Calculated properties

PET-OMAD-S+D3(BJ) (machine-learned potential) predicts that cubic double perovskite Sr2ZnMoO6 has an average volume per atom of 12 Å³ per atom. In the lab, Sr2ZnMoO6 (I4/m) shows a volume of 12.46 Å³/atom (diffraction).
PBE+D3(BJ) gives a nanosheet of Bi2SeTe2 (two layers, parallel, Te over Se) (remark: doubtful) a VBM depth below vacuum of 5.7 eV.